Mg3CdHg5Zn3S12 [P31m]
functional: HSE06@PBE
theoretical band gap Eg: 1.78 eV

tetragonal ordered Si0.25Ge0.75 [No. 115]
functional: PBE0
theoretical band gap Eg: 1.42 eV

SnSiO4 [P21/c], (010) surface, 4.6 Å film
functional: GGA-PBEsol
theoretical band gap Eg: 2.20 eV

Ga6Te3SeS2, two-dimensional crystal
functional: HSE06@PBE
remark: doubtful: the step to a band edge, which was taken from another method's bands, may not hold here
theoretical band gap Eg: 2.25 eV

spinel magnesium indate [No. 227]
functional: r²SCAN
theoretical band gap Eg: 2.60 eV

orthorhombic platinum monosilicide [No. 62], (001) face, 11.9-Å-thick slab
functional: GGA-PBEsol
theoretical band gap Eg: 0.00 eV
experimental value: bulk PtSi (B31, Pnma): band gap = 0 eV (a metal, no gap)

tetragonal Ga3As2Sb [No. 119], (100) face, 8.2-Å-thick slab
functional: r2SCAN+D3(BJ)
theoretical band gap Eg: 0.92 eV

monoclinic gallium sesquioxide
functional: r²SCAN
theoretical band gap Eg: 2.94 eV
experimental value: band gap = 4.85 eV (beta, monoclinic)